| compound | symmetry | system | experiment | method | volume [Å³ per atom] |
|---|---|---|---|---|---|
| Ag2ZnSiSe2S2 | C2 | - | - | HSE06 | 22.6 |
| indium aluminum selenide (InAl2Se3) | C2/m | - | - | PET-OMat-S+D3(BJ) (machine-learned potential) | 26.3 |
| ordered Sn0.25Ge0.75 | P3m1 | uniaxial strain ε = -1% along [11-20] | - | r²SCAN | 25.6 |
| FeB (iron monoboride) | P-6m2 | - | FeB (Pnma): volume = 8.23 Å³/atom (300 K, diffraction) | SCAN | 8.0 |
| LiYTeSe | R3m | - | - | SevenNet-0+D3(BJ) (machine-learned potential) | 24.5 |
| Cd3SSe2 | C2/m | - | - | PBEsol | 21.5 |
| Cu2InAlTe2Se2 | P1 | - | - | HSE06 | 26.1 |
| chalcopyrite CuTlTe2 | - | -0.5% (001) biaxial strain | - | HSE06 | 31.3 |